Within DFT (r2SCAN), paraelectric LiNbO3 in R-3c is found to have an atomic volume of 10.6 A^3/atom. Experiment gives it a volume of 10.29 Å³/atom (diffraction).
Within DFT-PBEsol, AlPbMn2 in P4/mmm, no. 123 is found to have an atomic volume of 16.4 A^3/atom.
PbTiTeO6 in P-6c2 was studied in DFT (r2SCAN), where its atomic volume equals 14.1 A^3/atom.
Within SevenNet-0 (machine-learned potential), BaAl2TiO6 in P4/mmm is found to have an atomic volume of 10.7 A^3/atom.
BaZnSb2 in P4/nmm (+1.6% biaxial strain in the (001) plane) was studied in rev-vdW-DF2, where its atomic volume equals 31.5 A^3/atom.
EuI2 in Pnma, no. 62 was studied in DFT (r2SCAN), where its atomic volume equals 42.3 A^3/atom. In the lab, it shows a volume of 41.82 Å³/atom (293 K, diffraction).
Sn2PdCa in Cmcm, no. 63 (P = 2 GPa) was studied in DFT (r2SCAN), where its atomic volume equals 22.6 A^3/atom.
Within PET-OMAD-S (machine-learned potential), tetragonal TiCaO3 perovskite is found to have an atomic volume of 11.0 A^3/atom. Measurements on TiCaO3 (I4/mcm) find a volume of 11.76 Å³/atom (298 K, diffraction).
Within GFN1-xTB (tight binding), ZrSnPt3Se10 in P3m1 (remark: doubtful: it relaxed to a cell whose proportions differ from the given one's by over 8%) is found to have an atomic volume of 20.0 A^3/atom.
Within PET-OMat-S+D3(BJ) (machine-learned potential), CoFeLa2O6 in R-3, no. 148 (-1.5% [0001] uniaxial strain) is found to have an atomic volume of 11.5 A^3/atom.
Within DFT (r2SCAN), ZrMnY2S6 in R3, no. 146 is found to have an atomic volume of 23.0 A^3/atom.
Cu4La4O4SSe3 in P4mm, no. 99 (+1.6% [110] uniaxial strain) was studied in DFT (r2SCAN), where its atomic volume equals 17.9 A^3/atom.
Within DFT (r2SCAN), Sc4TeSe5 in C2 (+1.2% uniaxial strain along [100]) is found to have an atomic volume of 25.5 A^3/atom.
HfGe2SSe5 in Cm was studied in rev-vdW-DF2, where its atomic volume equals 23.6 A^3/atom.
Within hybrid DFT (HSE06), rutile-type NiF2 (remark: not the ground state) is found to have an atomic volume of 11.3 A^3/atom. When it is measured, the volume is 11.11 Å³/atom (diffraction).
AlPtPdHf in F-43m, no. 216 was studied in hybrid DFT (HSE06), where its atomic volume equals 16.4 A^3/atom.